Calculated properties

crystal & symmetry & system & method & remark & cell volume per atom [Å3/atom] & measured \\
\hline
intermetallic Hf$_{2}$MoAg & Fm-3m, #225 & - & DFT-LDA & - & 18 & - \\
calcium lanthanum palladium arsenide (CaLaPd$_{2}$As$_{2}$) & C2/m, #12 & - & PET-OMat-S (machine-learned potential) & - & 22 & - \\
intermetallic YPt$_{2}$Zn & P4/mmm, #123 & - & HSE06 hybrid DFT & - & 18 & - \\
ScBiSe & I4/mmm & - & PET-OMat-S (machine-learned potential) & - & 26 & - \\
intermetallic Ti$_{4}$NiZn & P4/mmm, #123 & - & HSE06 hybrid DFT & - & 15 & - \\
barium aluminum gallium silicide (BaAl$_{2}$GaSi) & I4mm, #107 & - & DFT (PBEsol) & - & 21 & - \\
Ba1 Hf2 O6 Sr1 & R3 & - & DFT (PBEsol) & - & 15 & - \\
BeZn$_{3}$Se$_{3}$Te & R3m, #160 & - & HSE06 hybrid DFT & - & 23 & - \\
lanthanum lutetium scandium oxide (La$_{6}$LuScO$_{2}$) & Fm-3m, #225 & - & MACE-MPA-0 (machine-learned potential) & - & 27 & - \\
infinite-layer LaNiO$_{2}$ & - & biaxially strained by -2.4% in the (001) plane & r2SCAN meta-GGA & doubtful & 13 & - \\
HgRhNiIn & F-43m & - & MS-B86bl & - & 16 & - \\
barium strontium tantalum oxide (Ba$_{3}$SrTa$_{2}$O$_{9}$) & P-3m1, #164 & biaxially strained by -1% in the (0001) plane & r2SCAN meta-GGA & - & 15 & unstrained Ba3SrTa2O9 (P63/mmc): volume = 16.34 Å³/atom (diffraction) \\
AlKCs2Cl6 & No. 225 & - & r2SCAN meta-GGA & - & 30 & - \\
scandium indium sulfide (ScInS$_{2}$) & R-3m, #166 & biaxially strained by -1.5% in the (0001) plane & MACE-MPA-0+D3(BJ) (machine-learned potential) & - & 21 & - \\
hexagonal BaNiO3 & P6_3mc, No. 186 & +2.4% [1-100] uniaxial strain & DFT (PBEsol) & - & 13 & unstrained BaNiO3 (P63mc): volume = 13.20 Å³/atom (diffraction) \\
Nb5As2P3 & P-6m2 & - & DFT-LDA & - & 16 & - \\
Cs2SeSO5 & P1 & - & MACE-MPA-0 (machine-learned potential) & - & 27 & - \\
intermetallic TiPd$_{2}$Zn & I4/mmm, #139 & - & r2SCAN meta-GGA & - & 15 & - \\
CdZnS2 & P-4m2 & - & rVV10+U & - & 23 & - \\
BaSrMgMoO$_{6}$ & F-43m, #216 & - & DFT (PBEsol) & - & 13 & - \\
cesium scandium sulfide (CsScS$_{2}$) & P6$_{3}$/mmc, #194 & - & DFT-LDA & - & 24 & - \\
Sc$_{3}$Se$_{2}$S$_{2}$ & C2/m, #12 & biaxially strained by +3% in the (001) plane & DFT (PBEsol) & - & 21 & - \\
magnesium oxide (MgO$_{2}$) & Immm, #71 & - & HISS & - & 9 & - \\
Cu2CdGeS2Te2 & Fmm2 & - & HSE06 hybrid DFT & - & 24 & - \\